First-principles data

zinc-blende AlN by LDA -> V/N 10 Å^3/atom [expt.: AlN (P63mc): volume 10.43 Å³/atom (diffraction)]
orthorhombic ZrMoIr₂Si₂ in Pmc2₁ by CHGNet 0.3.0 (machine-learned potential) -> V/N 15 Å^3/atom
monoclinic ordered MoS₀.₂₅Se₁.₇₅ in Cm, at 3 GPa by vdW-DF -> V/N 21 Å^3/atom
tetragonal CdAlInTe₄ in I4̄, at 3 GPa by PET-OMat-S+D3(BJ) (machine-learned potential) -> V/N 30 Å^3/atom
B2NAs in P-6m2 by rev-vdW-DF2 -> V/N 13 Å^3/atom
rhombohedral ScIn₂GaO₆ in R3, -2% biaxial strain in the (0001) plane by PBE -> V/N 12 Å^3/atom
monoclinic Fe₂Ni in C2/m, -1% biaxial strain in the (001) plane by MACE-MPA-0 (machine-learned potential) -> V/N 11 Å^3/atom
orthorhombic CaZn₃O₄ in Amm2, -1% biaxial strain in the (010) plane by PBEsol -> V/N 13 Å^3/atom
tetragonal HfVN₂ in P4/mmm by PET-OMat-S (machine-learned potential) (remark: not the ground state) -> V/N 11 Å^3/atom
orthorhombic Sn₂PbSi₅ in Cmm2 by PBE -> V/N 26 Å^3/atom
fcc Ni by r2SCAN -> V/N 11 Å^3/atom [expt.: volume 10.94 Å³/atom (293 K, diffraction)]
T-La₂CuO₄ in I4/mmm by PBE -> V/N 14 Å^3/atom [expt.: La2CuO4 (Cmce): volume 13.58 Å³/atom (diffraction)]
orthorhombic ordered PbS₀.₇₅Se₀.₂₅ in Cmmm by PET-OMat-S (machine-learned potential) -> V/N 28 Å^3/atom
monoclinic HfSn₂GeO₈ in Cm by PBE -> V/N 13 Å^3/atom
HfTaC2 in P4/mmm, at 20 GPa by r2SCAN -> V/N 11 Å^3/atom
tetragonal SnCdO₂ in P4mm by optB88-vdW -> V/N 18 Å^3/atom
trigonal Pb₃Se₂Te in P3̄m1 by PBE -> V/N 32 Å^3/atom
In6PAs4Sb in Pm, +1% biaxial strain in the (001) plane by PBE -> V/N 31 Å^3/atom
trigonal ordered In₀.₅Al₀.₂₅Ga₀.₂₅N in P3m1 by GFN1-xTB (tight binding) -> V/N 15 Å^3/atom
orthorhombic ordered Si₀.₅Ge₀.₅ in Pmma, at 3 GPa by SCAN -> V/N 21 Å^3/atom
monoclinic ordered Mg₀.₅Zn₀.₅O in Cm, -1% biaxial strain in the (100) plane by rigid-ion Morse (force field) -> V/N 12 Å^3/atom
La2NBr3 in Ibam, at 3 GPa by SevenNet-0+D3(BJ) (machine-learned potential) -> V/N 25 Å^3/atom
orthorhombic InCuO in Cmme by PBE -> V/N 19 Å^3/atom
LiCuH2 in P4/mmm by optB88-vdW -> V/N 8 Å^3/atom
rhombohedral B₂NP in R3m, +1.5% biaxial strain in the (0001) plane by RPBE -> V/N 9 Å^3/atom
tetragonal Sr₂ScNbO₆ in I4/m, -1.5% uniaxial strain along [100] by WC -> V/N 13 Å^3/atom
tetragonal LaInScAlO₆ in I4̄ by PBEsol -> V/N 11 Å^3/atom
HoOs2Pb2 in I4/mmm by PBEsol -> V/N 22 Å^3/atom
hexagonal MoSSe in P6̄m2, +2% uniaxial strain along [11-20] by GFN1-xTB (tight binding) (remark: doubtful: it relaxed to a cell whose proportions differ from the given one's by over 8%) -> V/N 19 Å^3/atom
trigonal ordered GaSb₀.₂₅As₀.₇₅ in P3m1 by GFN1-xTB (tight binding) -> V/N 25 Å^3/atom
RbNiCl3 in P63/mmc by PBE -> V/N 26 Å^3/atom [expt.: volume 24.74 Å³/atom (diffraction)]
orthorhombic HgZnPI in Pmm2, +2% biaxial strain in the (001) plane by LDA -> V/N 27 Å^3/atom